Calculated properties

CuSO4 (Pnma) | SCAN | μ_spin(Cu) 0.73 μ_B; vs lab value: ordered moment = 1 μB (for Cu, roughly, by neutron diffraction)
Cs2CuCl4 (Pnma) | SCAN | μ_spin(Cu) 0.61 μ_B
Cu3Mg(OH)6Cl2 (P-3m1) | vdW-DF2 | μ_spin(Cu) 0.60 μ_B
CuAs2O4 (P42/mbc) | DFT-r2SCAN | μ_spin(Cu) 0.69 μ_B